{"formula": "VBO4", "sg": "P21/c", "xc": "r2SCAN", "calculated least direct gap [eV]": 3.35}
{"formula": "Tl2Mg7Zn15Te24", "sg": "P1", "xc": "HSEsol", "calculated band gap with spin-orbit coupling [eV]": 0.81, "density [g/cm³]": 5.30, "energy above competing phases [meV/atom]": 49}
{"formula": "KBaSnNbO6", "sg": "F-43m", "xc": "r2SCAN", "density [g/cm³]": 5.98, "energy above competing phases [meV/atom]": -9, "cohesive energy [eV/atom]": 5.59}
{"formula": "Li2Ba4(O2)5", "sg": "P21/c", "xc": "r2SCAN", "density [g/cm³]": 5.06, "cohesive energy [eV/atom]": 4.38}
{"formula": "Ga7AlSb8", "sg": "F-43m", "xc": "the study of doping limits (r2SCAN+rVV10, against HSE06's band edges)", "n-type doping limit below the conduction-band bottom [eV]": -0.13, "p-type doping limit above the valence-band top [eV]": -0.78, "lower doping limit [eV]": -0.78}
{"formula": "Zr4C3N", "sg": "R-3m", "xc": "r2SCAN", "formation energy [eV/atom]": -1.28}
{"formula": "TlCaN", "sg": "P4/nmm", "case": "(1 1 3)-oriented surface", "xc": "r2SCAN", "surface energy [J/m2]": 0.55}
{"formula": "GeSiB5", "sg": "C2", "xc": "r2SCAN", "bulk modulus [GPa]": 156}
{"formula": "AcSCl", "sg": "Pnma", "case": "(2 0 1)-oriented surface", "xc": "r2SCAN+rVV10", "surface energy [J/m2]": 0.50}
{"formula": "ZrP2", "sg": "Pnma", "lab value": "volume = 16.69 Å³/atom (diffraction)", "xc": "r2SCAN", "volume [Å³/atom]": 16.8}
{"formula": "ZnIn2SiP4", "sg": "Pc", "xc": "r2SCAN+rVV10", "formation energy [eV/atom]": -0.36}
{"formula": "CoPd2Pt2", "sg": "P2/m", "xc": "r2SCAN", "formation energy [eV/atom]": -0.06}
{"formula": "TaSi2P2SeS", "sg": "Pnma", "xc": "r2SCAN", "bulk modulus [GPa]": 34}
{"formula": "Ba2Ge3SiO10", "sg": "Pc", "xc": "HSE06", "complexity factor of the electrons in HSE06": 1, "electron mass in HSE06, in the lightest direction [mₑ]": 0.49, "electron mass in HSE06, in the heaviest direction [mₑ]": 0.69, "least vertical distance from the electrons' band to the next, near its edge, in HSE06 [eV]": 0.86, "assured complexity factor of the electrons in HSE06": 1, "assured density-of-states mass of the electrons in HSE06 [mₑ]": 0.53}
{"formula": "Ta9As2S6", "sg": "P-62m", "xc": "r2SCAN", "shear modulus [GPa]": 67, "Young's modulus [GPa]": 169}
{"formula": "Ca5Bi2Mg2TeI6", "sg": "P3m1", "case": "(10-19)-oriented surface", "xc": "r2SCAN", "surface energy [J/m2]": 0.21}